{"formula": "W2Nb2Si7Ge", "sg": "I4mm", "xc": "HSE06", "cell volume per atom [Å³ per atom]": 14}
{"formula": "Ti4C3N", "sg": "No. 123", "xc": "PET-MAD-S 1.6 (machine-learned potential)", "cell volume per atom [Å³ per atom]": 10}
{"formula": "molybdenum(VI) oxide-II", "lab value": "MoO3 (Pnma): volume 12.69 Å³/atom (diffraction)", "xc": "rVV10", "cell volume per atom [Å³ per atom]": 13}
{"formula": "ordered Hg0.5Zn0.5Se", "sg": "No. 8", "case": "pressurized to 2 GPa", "xc": "WC", "cell volume per atom [Å³ per atom]": 25}
{"formula": "ordered AuBr1.5Cl0.5", "sg": "No. 6", "xc": "HSE06+D3(BJ)", "cell volume per atom [Å³ per atom]": 27}
{"formula": "Rb3NbSe3Te", "sg": "No. 160", "xc": "r²SCAN", "cell volume per atom [Å³ per atom]": 38}
{"formula": "Sr3PbTe4", "sg": "No. 123", "xc": "r²SCAN", "cell volume per atom [Å³ per atom]": 37}
{"formula": "TaFeIr2", "sg": "I-4m2", "xc": "PET-OMat-S (machine-learned potential)", "remark": "not the ground state", "cell volume per atom [Å³ per atom]": 15}
{"formula": "AlB2N3", "sg": "Imm2", "case": "+2% biaxial strain in the (010) plane", "xc": "PET-MAD-S 1.6+D3(BJ) (machine-learned potential)", "cell volume per atom [Å³ per atom]": 7}
{"formula": "TaMo3Au2", "sg": "No. 38", "xc": "r2SCAN+D3(BJ)-ATM+SOC", "cell volume per atom [Å³ per atom]": 16}
{"formula": "V3TiC2Ge2", "sg": "No. 156", "xc": "HSE03", "cell volume per atom [Å³ per atom]": 12}
{"formula": "ZrPSe", "sg": "No. 71", "xc": "r2SCAN+SOC", "cell volume per atom [Å³ per atom]": 19}
{"formula": "CsRb2InI6", "sg": "R3", "xc": "GGA-PBEsol", "cell volume per atom [Å³ per atom]": 50}
{"formula": "AlSCl", "sg": "No. 156", "xc": "LDA", "cell volume per atom [Å³ per atom]": 22}
{"formula": "TaRhNiCu", "sg": "No. 119", "xc": "r2SCAN+rVV10", "cell volume per atom [Å³ per atom]": 13}
{"formula": "Mg2Sc2Cu", "sg": "No. 139", "xc": "SCAN+rVV10", "cell volume per atom [Å³ per atom]": 20}
{"formula": "V2MoCr", "sg": "No. 71", "xc": "HSE06", "cell volume per atom [Å³ per atom]": 13}
{"formula": "MgZr2", "sg": "No. 12", "xc": "r²SCAN", "cell volume per atom [Å³ per atom]": 24}
{"formula": "ZnBi2SnO6", "sg": "No. 146", "xc": "r2SCAN+D3(BJ)-ATM", "cell volume per atom [Å³ per atom]": 13}
{"formula": "BaSrPtO3", "sg": "No. 12", "xc": "GGA-PBEsol", "cell volume per atom [Å³ per atom]": 16}
{"formula": "Au4Si", "sg": "I-42m", "xc": "PET-OMat-S (machine-learned potential)", "cell volume per atom [Å³ per atom]": 18}
{"formula": "VMo", "sg": "No. 221", "xc": "r²SCAN", "cell volume per atom [Å³ per atom]": 14}
{"formula": "Ga3AlNP3", "sg": "No. 25", "xc": "LDA", "cell volume per atom [Å³ per atom]": 17}
{"formula": "In4Al2AsSb5", "sg": "No. 156", "case": "(0001)-plane biaxial strain: -2%", "xc": "PET-OMat-S (machine-learned potential)", "cell volume per atom [Å³ per atom]": 32}